Calculated properties

| compound | symmetry | system | theory | remark | result | measured |
|---|---|---|---|---|---|---|
| Zn6STe5 | Pm, no. 6 | Cu substitutional on Zn (CuZn) (site 5 of 6), site fraction 1/12 | HSE06 | - | theoretical largest gap near E_F 1.471 eV; theoretical HOMO-LUMO gap 0.000 eV | - |
| Pd2NiTe6 | C2/m | (010) surface, 6.0 Å film | r2SCAN | - | WF 4.80 eV | - |
| HfMoSn3Se10 | Cm | - | vdW-DF-cx | - | theoretical E_gap 0.00 eV | - |
| Y2S3 | Pnma | - | r2SCAN+D3(BJ) | - | mean atomic volume 21.3 Å³/atom | Y2S3 (P21/m): volume = 23.57 Å³/atom (293 K, diffraction) |
| Cu2GeS2Te | Imm2 | (100) surface, 3.9 Å film | r2SCAN | - | E_vac − E_VBM 4.90 eV | - |
| In2AsSb | P4/nmm, no. 129 | (100) surface plane, film thickness 11.3 Å | PBEsol | - | WF 4.27 eV | - |
| Ga3RuMg2 | R-3m, no. 166 | neutral Ga-on-Ru antisite (GaRu), 24 atoms/cell | LDA | - | density of states within about 0.4 eV of the Fermi energy 0.349 states/eV per atom | - |
| Mo3Zr3N4 | R32, no. 155 | Ti substitutional on Zr (TiZr), site fraction 1/12 | HSE06 | - | energy of substitution -0.06 eV | - |
| Zn3Y6SiGe2 | C2/m, no. 12 | - | PET-OMat-S (machine-learned potential) | - | transverse elastic wave velocity in the polycrystal 2.239 km/s; Debye temperature Θ_D from the average sound velocity 264.9 K | - |
| LaMgNO | Pmc2_1, no. 26 | neutral O-site vacancy (VO), 32 atoms/cell | HSE06 | - | theoretical largest gap near E_F 1.225 eV; theoretical HOMO-LUMO gap 1.225 eV | - |
| ZnHgS2 | R3m, no. 160 | neutral S-site vacancy (VS) (next to 1 Hg and 3 Zn), 28 atoms/cell | HSE06 | - | average outward relaxation of the first-neighbor shell around the defect -0.043 angstrom; largest displacement of a host atom 1.648 angstrom | - |
| monoclinic double perovskite MoCaSr2O6 | - | Lu substitutional on Sr (LuSr), site fraction 1/8 | r2SCAN | - | a-axis length 5.707 angstrom; unit-cell edge length b 5.866 angstrom; length of lattice vector c 9.901 angstrom; mean dopant–neighbour distance over the 8 closest atoms 2.478 angstrom; relative variation of the volume per atom -1.403 % | - |
| Al6PtSr | P4/mmm, no. 123 | Cu substitutional on Pt (CuPt), site fraction 1/4 | PET-OMat-S (machine-learned potential) | - | energy of substitution 2.19 eV | - |
| Pb3Cd3S5Se | P1 | - | HSE06 | - | theoretical largest gap near E_F 1.541 eV; theoretical HOMO-LUMO gap 1.541 eV | - |
| In3Mg2Ca3 | Immm, no. 71 | (010) surface plane, film thickness 7.4 Å | HSE06 | doubtful: it includes the strain energy of another functional's geometry | surface energy σ 0.64 J/m2 | - |
| Ag4ScY | P4/mmm, no. 123 | (110) surface plane, film thickness 10.1 Å | r2SCAN | - | theoretical E_gap 0.00 eV | - |
| Co2MnGe | Fm-3m, no. 225 | Al substitutional on Mn (AlMn), site fraction 1/8 | PBEsol | - | density of states within about 0.4 eV of the Fermi energy 0.401 states/eV per atom; net spin magnetisation per cell 36 μ_B; maximum atom-resolved spin moment 3.009 μ_B | - |
| Cd4TeS2Se | Cm, no. 8 | - | PBEsol | - | formation energy from the elements -0.52 eV atom⁻¹ | - |
| PtTi6Ge2 | P-62m, no. 189 | neutral Ti-site vacancy (VTi) (13-fold site), 27 atoms/cell | r2SCAN | - | average outward relaxation of the first-neighbor shell around the defect -0.022 angstrom; largest displacement of a host atom 0.147 angstrom | - |
| Cd6SSe4Te | C2, no. 5 | (100) surface plane, film thickness 12.9 Å | HSE06 | - | theoretical E_gap 2.02 eV | - |
| Ti3WSi8 | C222 | neutral Si vacancy (next to 5 Si, 3 Ti and 2 W), 24-atom cell | GAM | - | density of states within about 0.4 eV of the Fermi energy 0.415 states/eV per atom | - |
| LaAuS2 | Pbcm | As substituting for S (5-fold site), 1 in 16 | optB88-vdW | - | theoretical largest gap near E_F 0.780 eV; theoretical HOMO-LUMO gap 0.000 eV | - |
| SnRbCsBr6 | F-43m, no. 216 | - | MACE-MPA-0+D3(BJ) (machine-learned potential) | - | mean atomic volume 34.7 Å³/atom | - |
| Ga3Pd4La2Si | C222, no. 21 | Cd substitutional on Ga (CdGa) (4-fold site), site fraction 1/9 | PET-OMAD-S (machine-learned potential) | - | energy of substitution 0.63 eV | - |